Simulation summary

Within r2SCAN+rVV10, the Cd2 Hg1 Pt1 (111) surface (Fm-3m, No. 225) is found to have a surface energy of 0.73 J/m2.

Within r²SCAN, MnCo2 (P-3m1) is found to have an elongation of the equilibrium shape of 1, a flatness of the equilibrium shape of 1.11, a share of the equilibrium shape on its main form of face of 27 %, a mean surface energy of the equilibrium shape of 2.20 J/m², a formation energy of a 5 nm particle of 0.159 eV per atom and a sphericity of the equilibrium shape of 0.97.

Within r2SCAN+rVV10, Li2Cd2PCl3 (P-4m2) is found to have a density of 3.41 g/cm³ and a cohesive energy of 3.00 eV/atom.

CsCuSe2 (Cmcm) was studied in r2SCAN+rVV10, where its density equals 3.89 g/cm³, its energy above competing phases equals 104 meV/atom and its cohesive energy equals 3.22 eV/atom.

Sr2Au3 (R-3m) was studied in r2SCAN+rVV10, where its volume equals 29.0 Å³/atom.

Al1 La3 Mg1 S7 (P63, No. 173) was studied in r2SCAN+rVV10, where its volume equals 22.8 Å³/atom.

Cs1 I1 Se5 Si12 Te7 Zr12 (Amm2, No. 38) was studied in r2SCAN+rVV10, where its energy above competing phases equals 14 meV/atom, its cohesive energy equals 5.36 eV/atom and its states at Fermi level equals 0.17 per eV per atom.

Au1 F9 Mn1 (P-3, No. 147) was studied in r2SCAN+rVV10, where its formation energy equals -1.71 eV/atom.

O8 Pt1 Zn6 (C2/m, No. 12) was studied in HSE, where its formation energy equals -1.30 eV/atom.

the Br8 Li2 Sn3 (100) surface (C2/m, No. 12) was studied in r²SCAN, where its ionization energy equals 6.47 eV.

The (01-12) surface of Ba3Sn2Te6 (R-3c) was studied in r²SCAN (remark: perhaps lowered by a distortion), where its surface energy equals 0.32 J/m2.

As1 B3 P2 (Cc, No. 9) was studied in HSE, where its calculated band gap equals 1.88 eV.

Within r²SCAN, the Hf4 N2 Si1 (130) surface (Cmcm, No. 63) is found to have a surface energy of 1.63 J/m2.

K2PbO2 (P-1) was studied in r²SCAN, where its net magnetic moment equals 0.00 μB/atom.

Cu1 Lu1 Se2 (C2/m, No. 12) was studied in r²SCAN, where its density equals 7.39 g/cm³, its energy above competing phases equals 10 meV/atom and its cohesive energy equals 4.68 eV/atom. When Cu1 Lu1 Se2 (trigonal, P-3) is measured, the density is 7.35 g/cm³ (X-ray).

Within r2SCAN+rVV10, the (201) surface of Rh2IrS4 (C2/m) is found to have a work function of 5.30 eV.

Within r²SCAN, zinc metavanadate (Cmce, No. 64) is found to have a density of 3.78 g/cm³, an energy above competing phases of 17 meV/atom and a cohesive energy of 5.41 eV/atom. When ZnV2O6 (C2) is measured, the density is 4350 kg/m³, or 4.35 g/cm³.

Within HSE, rhombohedral lanthanum oxide fluoride (R-3m, No. 166) is found to have a calculated least direct gap of 5.85 eV and a calculated band gap with spin-orbit coupling of 5.85 eV.

Al1 La4 Li1 O8 (Cmmm, No. 65) was studied in r²SCAN, where its density equals 6.57 g/cm³, its energy above competing phases equals 9 meV/atom and its cohesive energy equals 6.59 eV/atom.

ordered KHf0.5Zr1.5N3 (Amm2, No. 38) was studied in r²SCAN, where its density equals 5.44 g/cm³, its energy above competing phases equals 3 meV/atom and its cohesive energy equals 6.05 eV/atom.

Within r²SCAN, the N1 Ta2 Zn1 (0001) surface (P-3m1, No. 164) is found to have an adsorption energy of whole H2O in r2SCAN of -0.42 eV.

Within r²SCAN, C2 Nb3 O2 (P-3m1, No. 164) is found to have a formation energy of -1.36 eV/atom.

the Al2 Ni3 Si3 (11-20) surface (R3m, No. 160) (spin-unpolarized) was studied in r²SCAN, where its work function equals 4.89 eV.

tin(II) sulfate (Pnma, No. 62) was studied in HSE, where its volume equals 16.4 Å³/atom. Experimentally, SnSO4 (Pnma) has a volume of 13.87 Å³/atom (diffraction).